r2SCAN run on stishovite (SiO2) (P42/mnm), +2.4% uniaxial strain along [110], other dimensions held finished: lowest optical phonon at the zone centre (negative if imaginary) = 237.3 cm⁻¹, mean electronic relative permittivity = 3.278 [measured: unstrained SiO2 (α-quartz, P3121): electronic permittivity = 2.4]
PBEsol run on HfTi3Si4 (No. 11), P21/m configuration, 40% heteroatomic pairs (remark: doubtful: it includes the strain energy of another functional's geometry) finished: formation energy = -0.8 eV per atom
PBEsol run on NiFe (No. 166), +1.5% (0001) biaxial strain, out-of-plane dimension fixed finished: mean distance to the nearest neighbour = 2.496 Å, shortest distance from Fe to its first shell of neighbours = 2.496 Å, longest distance from Fe to its first shell of neighbours = 2.506 Å
MACE-MPA-0 (machine-learned potential) run on YSc2In2N5 (Cm) finished: volume = 13 Å³ per atom
rev-vdW-DF2 run on AuYO2 (P4mm) (remark: doubtful) finished: density of states within about 0.2 eV of the Fermi level = 0.351 states/eV per atom
PBE run on AlGa3Sb3As (No. 8) finished: volume = 29 Å³ per atom
PBEsol run on Hf3TiC4 (Cmmm) finished: formation energy = -1.0 eV per atom
AM05 run on TiCoNiSi6 (No. 156), ε_[1-100] = -1%, uniaxial finished: volume = 14 Å³ per atom
HSE06@PBE run on Bi2Se2Te, nanosheet, both in-plane lattice constants changed by +1.5% finished: electron affinity = 4.9 eV
rigid-ion Morse (force field) run on GeSiO4 (P63), -1.5% biaxial strain in the (0001) plane finished: volume = 18 Å³ per atom
SevenNet-l3i5 (machine-learned potential) run on Mn4N (Pm-3m) finished: volume = 10 Å³ per atom [measured: volume = 11.57 Å³/atom (diffraction)]
PBE run on Ga2TiO5 (No. 15), ε_[010] = +1.6%, uniaxial finished: computed band gap = 2.2 eV
HSE06@PBE run on wurtzite CdS (No. 186) finished: computed band gap = 2.1 eV [measured: band gap = 2.42 eV (wurtzite, at Γ)]
PBE run on MnNi3 (No. 221) finished: net magnetic moment = 1.1 μB per atom [measured: saturation moment per atom = 1.1 μB (Cu3Au type, 0 K, ordered)]
PBEsol run on AgAu6In5 (No. 156) finished: formation energy = 0.0 eV per atom
GFN1-xTB (tight binding) run on InAlP2 (No. 160) finished: volume = 24 Å³ per atom
MACE-MPA-0 (machine-learned potential) run on Cs4BiSbCl12 (P-3m1) finished: bulk modulus = 6 GPa
PET-MAD-S 1.6 (machine-learned potential) run on SrTiZn6Ge3 (No. 174) finished: bulk modulus = 78 GPa
PBEsol run on SnGe (No. 156) finished: density of states within about 0.4 eV of the Fermi level = 0.161 states/eV per atom
r2SCAN run on CuGaSiO4 (Cc), -1% biaxial strain in the (001) plane finished: hole mass (harmonic mean over directions) = 6.502 m_e, energy relative to the unstrained cell = 1.324 meV/atom, mean in-plane stress, positive in tension = -1.927 GPa
r2SCAN run on VS2, sheet, -1.2% biaxial strain in its plane finished: work function = 5.5 eV
LDA run on CdIn2Se2Te2 (No. 5), ε_[100] = -1.5%, uniaxial finished: hole mass (harmonic mean over directions) = 0.117 m_e, energy relative to the unstrained cell = 1.338 meV/atom, uniaxial stress, positive in tension = -0.925 GPa
MACE-MPA-0 (machine-learned potential) run on Au2CuSn3 (No. 12) finished: lowest optical phonon at the zone centre (negative if imaginary) = 23.70 cm⁻¹
PBE+U run on Mn2FeV2O8 (No. 64) finished: lattice constant a = 6.280 Å, lattice constant b = 11.99 Å, lattice constant c = 8.534 Å